(100)-oriented Zn2SeTe surface in Pmn21, 8.3 Å thick film | PBEsol | ionization energy: 5.6 eV
Cd5S4Se in Imm2 | r2SCAN | volume: 26 Å³/atom
WS2, atomically thin sheet, -2% in-plane biaxial strain | revPBE | ionization energy: 5.5 eV
Zr2SiGe in P21/m, (010) surface, 5.8 Å film | PBE | work function: 3.7 eV
(001)-oriented α-Cr surface, 12.7 Å thick film | PBEsol (remark: doubtful) | density of states within about 0.2 eV of the Fermi level: 0.641 states/eV per atom | spin polarisation near the Fermi level: 16.80 % | largest spin moment on one atom: 2.225 μB
cubic Laves phase Rh2Y, neutral Y on the Rh site, supercell size: 24 atoms, chemical potential limit: Y-rich | PBEsol | defect formation energy: 0.6 eV
MgCd in Pmma, (110) surface, 5.5 Å film | r2SCAN (remark: doubtful) | density of states within about 0.2 eV of the Fermi level: 0.391 states/eV per atom
Si7C in P-43m, B-on-C substitution, 1/4 substitution | PBE (remark: doubtful) | density of states within about 0.4 eV of the Fermi level: 0.141 states/eV per atom
VCrO2Cl2 in Pmm2 | rev-vdW-DF2 | largest spin moment on one atom: 2.881 μB
W2SSe3 in P3m1, neutral Se vacancy (site 1 of 3), 24-atom cell, from the pure elements | PET-OMat-S+D3(BJ) (machine-learned potential) | defect formation energy: 3.3 eV
SnGe in R-3m, Sb-on-Sn substitution, 1/14 substitution | PBE (remark: doubtful: it includes the strain energy of another functional's geometry) | substitution energy: 0.1 eV
NiPS3 in C2/m, neutral S-on-Ni antisite, 30-atom cell, from the pure elements | rev-vdW-DF2 | defect formation energy: 2.7 eV
(001)-oriented ZrHfO4 surface in P21/c, 8.0 Å thick film | LDA | ionization energy: 6.7 eV
Zn5MgO6 in P31m | PBE (remark: without LO-TO splitting) | top optical phonon: 518 cm-1
ZnMgO2 in Pmc21, Al-on-Mg substitution, 1/8 substitution | PBEsol | lattice constant a: 3.266 Å | lattice constant b: 5.605 Å | lattice constant c: 5.186 Å | mean distance from the doped site to its 4 nearest neighbours: 1.803 Å | change in volume per atom: 0.104 %
Ga2InAlSb3As in Pm | PET-MAD-S 1.6 (machine-learned potential) | energy of formation: -0.2 eV/atom
(0001)-oriented corundum-type In2O3 surface, 7.3 Å thick film | PBE | ionization energy: 6.7 eV; vs observed: In2O3 (Ia-3): ionisation energy 8.15 eV
(11-20)-oriented AlTlPAs surface in P3m1, 8.2 Å thick film | PBE+D3 | ionization energy: 5.2 eV
CuBi in P63/mmc | PBEsol | lattice constant a: 4.351 Å | lattice constant c: 5.076 Å
KCsBr2 in R-3m, neutral K vacancy, 28-atom simulation cell | PBE | computed widest gap near the Fermi level: 4.338 eV | computed gap between filled and empty levels: 0.000 eV
NdLaO3 in P3m1 | rSCAN (remark: doubtful: it includes the strain energy of another functional's geometry) | energy of formation: -3.7 eV/atom
(010)-oriented SnSiO4 surface in Cmmm, 15.9 Å thick film | LDA | surface energy: 1.5 J/m2
SiGe in P-6m2, (11-20) surface, 11.7 Å film, hydrogen-capped | PBE (remark: doubtful: it includes the strain energy of another functional's geometry) | surface energy relative to the bulk and H2 molecules: 0.249 J/m²
Mo3TlTe3 in P63/m | PBEsol | energy of formation: -0.3 eV/atom
(001)-oriented rocksalt NaF surface, 11.4 Å thick film | PBE | computed smallest direct gap: 5.794 eV; vs observed: bulk NaF (Fm-3m): band gap 11.5 eV
Nb2TaN3 in P-6m2, neutral O in an interstitial position, in-plane strain: +1.5% biaxial, plane: (0001), cell size: 24 atoms, μ_i = μ_i(pure element) | r2SCAN (remark: doubtful: it includes the strain energy of another functional's geometry) | defect formation energy: 0.3 eV
Pb2SnSe3 in P-3m1, Au substituting for Sn, 1 in 4 | PBE | computed gap between filled and empty levels: 0.000 eV
MgGeNSb in P3m1, neutral native N interstitial, 36-atom simulation cell | PBEsol | largest shift of a host atom: 0.571 Å
beta-NiAs2, Co-on-Ni substitution, 1/8 substitution | r2SCAN | density of states within about 0.4 eV of the Fermi level: 0.316 states/eV per atom
(100)-oriented Ge2Si surface in C2/m, 11.9 Å film with H-terminated surfaces | r2SCAN | surface energy relative to the bulk and H2 molecules: 0.252 J/m²
TaAs in I41md, (100) surface, 6.9 Å film | r2SCAN | surface energy: 2.3 J/m2
WSSe, neutral W vacancy in a sheet, relative to the pure elements, supercell of 36 atoms | PBE | defect formation energy: 5.7 eV